Calculated properties

optB88-vdW predicts that dibarium nitride in R-3m (+1% biaxial strain parallel to (0001)) has a N(E) within ~0.2 eV of EF of 0.580 states/eV per atom, an average vF of 2.962 10⁵ m/s, a strain energy per atom of 1.294 meV per atom and a direction-averaged in-plane stress σip (positive for tension) of 0.719 GPa. DFT (PBEsol) gives rhombohedral tetraaluminium tricarbide (under 10 GPa pressure) (remark: without LO-TO splitting) a highest optical phonon frequency at Γ of 913 cm^-1. Experiment gives Al4C3 (R-3m) a highest zone-centre phonon of 864 cm⁻¹ (the highest of six Raman-active modes, at room temperature, by Raman spectroscopy, on a powder). HSE06@PBE gives GaBNP in P3m1 (+3% biaxial strain in the (0001) plane) a calculated bandgap energy of 1.14 eV. PET-OMat-S (machine-learned potential) predicts that the yttrium nickel antimonide YNiSb in F-43m (+3% axial strain in the [001] direction) has a V/N of 21.8 Å³/atom. Experimentally, unstrained YNiSb (F-43m) has a volume of 20.96 Å³/atom (diffraction). PET-OMat-S+D3(BJ) (machine-learned potential) gives GaAl2SbP2 in P3m1 a lowest Γ-point phonon frequency excluding acoustic modes (imaginary reported as negative) of 43.92 cm^-1. RPBE predicts that rock-salt lanthanum monosulphide in Fm-3m (+3% biaxial strain parallel to (001)) has a N(E) within ~0.2 eV of EF of 0.661 states/eV per atom, an average vF of 6.168 10⁵ m/s, a direction-averaged Drude plasma frequency of 5.286 eV, a free-carrier plasma energy in the ab plane of 5.155 eV, a Drude plasma frequency for light polarized along c of 5.540 eV and a direction-averaged ρλ of 12.14 10⁻¹⁶ Ω m². MACE-MPA-0 (machine-learned potential) gives the indium gallium nitride In2GaN3 in P-3m1 (remark: without LO-TO splitting) a highest optical phonon frequency at Γ of 526 cm^-1. PW91 gives the lanthanum ruthenium phosphide LaRu2P2 in I4/mmm (in the LaRu2Si2 lattice) a N(E) within ~0.2 eV of EF of 0.480 states/eV per atom.